Zn2SSe (P3m1), at 1 GPa; DFT-PBEsol; low-frequency dielectric constant: 9.3
Co3NiCu2 (Cm), -1% uniaxial strain along [010]; DFT-PBE; lattice constant a: 13.13 Å; cell parameter along the b axis: 2.479 Å; c-axis length: 4.369 Å; ρ: 8.949 g/cm3; mean nearest-neighbour (NN) spacing: 2.440 Å; min. Co–1NN distance: 2.412 Å
Y2CdS4 thiospinel; r²SCAN+D3(BJ)-ATM; electron effective mass m*: 0.26 mₑ
lithium lead tungsten oxide (Li2PbWO6) (P4/m, no. 83); DFT-PBEsol; shear modulus (VRH average): 59.44 GPa; VRH Young's modulus: 154.8 GPa; elastic stiffness constant C11: 189.8 GPa; elastic stiffness constant C12: 105.4 GPa; elastic stiffness constant C13: 53.72 GPa
fcc Ni, spins ferromagnetic; DFT-r2SCAN; volume per atom: 10.5 Å³/atom; vs measured: Ni (Fm-3m): volume 10.94 Å³/atom (293 K, diffraction)
In3Al3Sb3PAs2 (Cm, no. 8), at 1 GPa; DFT-PBEsol; d_max from Al to its first coordination shell: 2.672 Å; ΔV/V0: -1.754 %
Zn2Hg2Se3Te (Pm, no. 6), at 2 GPa; DFT-PBEsol; d_max from Te to its first coordination shell: 2.730 Å; ΔV/V0: -3.547 %
AuCuSnBi (P3m1); DFT-PBEsol; E_form: -0.06 eV/atom
CeIr5 (P6/mmm), at 20 GPa; DFT-r2SCAN; lattice constant a: 5.131 Å; c-axis length: 4.264 Å; ρ: 18.80 g/cm3; mean nearest-neighbour (NN) spacing: 2.642 Å; min. Ir–1NN distance: 2.566 Å; d_max from Ir to its first coordination shell: 2.596 Å; vs measured: CeIr5 (P6/mmm) at ambient pressure: a = 5.282, c = 4.328 Å (diffraction)
indium aluminum oxide (InAlO3) (R32, no. 155), +1% biaxial strain in the (0001) plane; DFT-r2SCAN; computed min. direct gap: 3.370 eV
ScGeBi3S7 (P3m1, no. 156); r²SCAN+rVV10; ρ: 5.577 g/cm3; mean nearest-neighbour (NN) spacing: 2.681 Å; lattice constant a: 3.915 Å; c-axis length: 21.74 Å; average first-shell bond length around the S site: 2.777 Å
sodium cobalt tin oxide (Na2CoSnO4) (C2/m, no. 12); PBEsol+U; maximum local spin moment: 2.759 Bohr magnetons
tin oxide (SnO2) (P6222, no. 180), at 6 GPa; PET-OMAD-S (machine-learned potential); volume per atom: 18.6 Å³/atom; vs measured: SnO2 (P42/mnm) at ambient pressure: volume 11.91 Å³/atom (diffraction)
WMoN2 (P-3m1); PET-OMAD-S (machine-learned potential); shear modulus (VRH average): 207.8 GPa; VRH Young's modulus: 522.6 GPa; elastic stiffness constant C11: 546.7 GPa; elastic stiffness constant C12: 250.4 GPa; elastic stiffness constant C13: 241.7 GPa; elastic stiffness constant C33: 682.5 GPa
RuOS (Cmmm, no. 65); MACE-MPA-0 (machine-learned potential) (remark: doubtful: it relaxed to a cell whose proportions differ from the given one's by over 8%); volume per atom: 13.9 Å³/atom
FeB-type TiSi (Pnma), +1.6% uniaxial strain along [010]; AM05; volume per atom: 14.6 Å³/atom